DFT results

Crystal & Space group & System & experiment & Method & Theoretical direct gap E_g,dir [eV] \\
\hline
Al2As2InP & #119 & +1.5% biaxial strain in the (001) plane, other dimensions held & - & B3LYP & 2.307 \\
CsAu & Pm-3m & - & - & PBE+SOC & 0.944 \\
AlAsBN & #160 & - & - & LDA & 0.651 \\
GeN2Zn & #166 & - & GeN2Zn (Pna21): band gap 3.2 eV & LDA & 0.951 \\
Al2C2Ca & #164 & - & - & LAK & 2.430 \\
wurtzite BP & P63mc & +2% uniaxial strain along [0001] & BP (F-43m): smallest direct gap 4.25 eV (film, photo- and electroreflectance) & HSE06@PBE & 3.662 \\
YNiSb & F-43m & - & - & HSE06 & 1.636 \\
antifluorite Li2Se & - & +1.6% uniaxial strain along [001] & - & GW (G₀W₀@PBE) & 5.038 \\
hexagonal diamond Si & #194 & - & Si (Fd-3m): smallest direct gap 3.37 eV (298 K) & GW (G₀W₀@LDA) & 1.598 \\
CuAu-ordered AsGa2P & - & - & GaP0.5As0.5 (alloy, F-43m): smallest direct gap 2.04 eV (polycrystal, 1e+17 carriers per cm³, 300 K, electroreflectance) & PBEsol & 1.038 \\
AlInP2 & #115 & +2.4% biaxial strain in the (100) plane & Al0.5In0.5P (alloy, F-43m): smallest direct gap 2.69 eV (film, 5 K) & B3PW91 & 2.509 \\
In4P3Sb & #215 & - & - & PBE0 & 1.223 \\
N2OSi2 & #36 & +3% uniaxial strain along [010] & - & GLLB-SC & 7.933 \\
MgSe2Zn & #156 & -1.5% biaxial strain in the (0001) plane & - & HSE06@PBE & 2.702 \\
F6NaSb & #225 & at 1.5 GPa & - & PBE0@PBE & 8.583 \\
B1 MgSe & - & - & MgSe (zincblende, F-43m): band gap 4.0 eV & PBEsol & 2.503 \\
stishovite (SiO2) & P42/mnm & - & optical gap 8.75 eV (single crystal, 290 K, optical absorption threshold) & LDA & 5.808 \\
FLaS & #129 & +3% biaxial strain in the (001) plane & unstrained FLaS (tetragonal, PbFCl type, P4/nmm): optical gap 3.0 eV (diffuse reflectance) & PBE0@PBE & 3.447 \\
zinc-blende SZn & #216 & -1.5% biaxial strain in the (001) plane & unstrained SZn (zinc blende, F-43m): band gap 3.68 eV (direct, bulk) & HSE06 & 3.505 \\
Cd2MgS3 & #119 & - & - & PBEsol & 1.641 \\
Al2InN3 & #164 & - & - & PBEsol & 2.930 \\
CaMg2N2 & #164 & - & band gap 3.25 eV (powder, optical reflectance) & GW (G₀W₀@PBE) & 3.197 \\
BeZnSeTe & R3m & +2% uniaxial strain along [0001] & - & HSE06@PBE & 2.262 \\
cubic Li3Sb & - & - & Li3Sb (Fm-3m): smallest direct gap 3.1 eV (film, optical) & PBEsol & 2.450 \\